DFT results

## As [P-3m1], atomically thin sheet, 1-layer-thick film
r²SCAN+D3(BJ) results
theoretical band gap: 1.95 eV
experimental value: bulk As (Cmce): band gap 0.29 eV (quoted from a scanning tunnelling study)

## AlAs3In4P2 [P1], neutral indium vacancy defect (site 2 of 4), cell size N_atoms = 30
HISS results
remark: doubtful: the moment doesn't fit the electron count, so bands are partly filled on this k-mesh
theoretical largest Eg near the Fermi energy: 0.387 eV
theoretical energy separation between the highest filled and lowest empty states: 0.000 eV
net spin magnetic moment per cell: 2 μ_B
maximum atom-resolved spin moment: 0.465 μ_B

## ferroelectric H2O4PRb, neutral rubidium vacancy defect, cell size N_atoms = 32
hybrid DFT (HSE06) results
theoretical largest Eg near the Fermi energy: 6.121 eV
theoretical energy separation between the highest filled and lowest empty states: 0.178 eV
net spin magnetic moment per cell: 1 μ_B
maximum atom-resolved spin moment: 0.245 μ_B

## MgP2 [Cmce], antimony at the phosphorus position (3-fold site), sublattice concentration 1/48
hybrid DFT (HSE06) results
a-axis length: 7.452 Å
lattice constant b: 8.374 Å
lattice parameter c: 10.87 Å
average distance from the dopant site to its 2 nearest neighbors: 2.466 Å
relative change in volume per atom: 1.118 %